DFT results

formula  space group  system  expt.  functional  remark  result
BiAlO3  R-3c  -  -  DFT-PBE  -  E$_{form}$ -2.06 eV atom⁻¹
ordered Si$_{0.5}$Ge$_{0.5}$  P6$_3$/mmc  -  -  DFT-PBEsol  doubtful  N(E) within ~0.2 eV of E$_F$ 0.344 states/eV per atom
Au1 Cu2 I3  P3m1  +2.4% [11-20] uniaxial strain  -  GLLB-SC  -  hole conductivity effective mass (directional harmonic mean) 0.438 m_0
CdHgS2  P-4m2  +6.75% shear strain between [110] and [001]  -  PBE+D3(BJ)  without LO-TO splitting  ω$_{max}$(Γ) 276 cm⁻¹
L12 NbRh$_3$  -  -  volume = 14.43 Å³/atom (diffraction)  DFT-PBEsol  -  volume 14.2 Å^3/atom
O5 Ta1 V1  P2$_1$/m  (010)-plane biaxial strain: -1.5%  -  DFT-r2SCAN  -  longest Ta bond length in the first coordination shell 2.201 Å; lattice strain Δd/d$_0$ of the (010) planes 1.145 %
Ag1 Ga1 Se1 Te1  Cc  -  -  HSE06@PBE  -  calculated smallest direct gap 1.141 eV
La1 Na1 O6 Sn2  Amm2  -  -  DFT-PBE  -  calculated band-gap energy 0.94 eV
Ta2MoCo9  R3m  -  -  DFT-PBEsol  -  N(E) within ~0.4 eV of E$_F$ 0.982 states/eV per atom
vacancy-ordered double perovskite Cs$_2$TeCl$_6$  -  (001)-plane biaxial strain: -2%  unstrained Cs2TeCl6 (Fm-3m): volume = 31.69 Å³/atom (diffraction)  DFT-r2SCAN  -  volume 32.1 Å^3/atom
O4 Ta1 V1  I4$_1$md  -  -  BLYP  -  N(E) within ~0.4 eV of E$_F$ 0.334 states/eV per atom; spin polarisation in the vicinity of the Fermi level 98.29 %; largest local spin magnetic moment μ$_{spin}$ 1.762 Bohr magnetons
Br2 Cr1 O2 Ti1  Pmm2  -  -  rVV10  -  volume 18.4 Å^3/atom
BiSbSe3  R3m  -  -  DFT (LDA)  -  E$_{form}$ -0.34 eV atom⁻¹
hexagonal close-packed Al  -  (0001)-plane biaxial strain: -0.5%  unstrained Al (Fm-3m): volume = 16.60 Å³/atom (diffraction)  DFT-PBEsol  -  volume 16.3 Å^3/atom
Co2 Fe1 Si1  Fm-3m  ε$_{biax}$ = +1% in the (001) plane, all other strains zero  unstrained Co2 Fe1 Si1 (L2_1 full Heusler, Fm-3m): ordered moment = 2.6 μB (for Fe, 300 K, XMCD at L2)  DFT-PBE  -  average v$_F$ 3.055 10⁵ m/s; largest local spin magnetic moment μ$_{spin}$ 2.874 Bohr magnetons
Mg1 O4 S1  Cmcm  -  -  DFT (LDA)  -  calculated band-gap energy 5.56 eV
rock-salt NaF  -  -  band gap = 11.6 eV (NaCl structure)  DFT-PBEsol  -  calculated smallest direct gap 6.386 eV
perovskite BaSnO$_3$  -  -  smallest direct gap = 3.57 eV (cubic perovskite, single crystal, 300 K, STEM-EELS)  HSE06@PBE  -  calculated smallest direct gap 3.055 eV
Ca1 P2 Zn2  P-3m1  -  -  DFT-PBEsol  -  E$_{form}$ -0.71 eV atom⁻¹
BaCaTi2O6  Fm-3m  -1.2% biaxial strain in the (001) plane  -  PET-OMat-S+D3(BJ) (machine-learned potential)  -  volume 12.0 Å^3/atom
NiAs-type IrSn  P6$_3$/mmc  -  -  DFT-PBEsol  -  (ρλ)_ab 9.953 10⁻¹⁶ Ω m²; c-axis resistivity scaling figure of merit (ρ$_{0λ}$) 14.72 10⁻¹⁶ Ω m²
Co2 Ir1 Ti1  P4/mmm  -  -  DFT-r2SCAN  -  mass per unit volume 12.10 g/cm3; mean nearest-neighbor separation 2.590 Å; a-axis lattice constant 3.662 Å; cell parameter along the c axis 3.662 Å; average distance from the Ti site to its 12 nearest neighbors 2.590 Å
Hf1 Nb1 P2  P-6m2  -0.75% [1-100] uniaxial strain  -  DFT-PBEsol  -  volume 16.6 Å^3/atom
2H-SnS$_2$  -  (0001)-plane biaxial strain: +1%  unstrained SnS2 (P-3m1): highest zone-centre phonon = 339 cm⁻¹ (single crystal, room-temperature far-infrared reflectivity)  PBEsol+D3(BJ)  without LO-TO splitting  ω$_{max}$(Γ) 331 cm⁻¹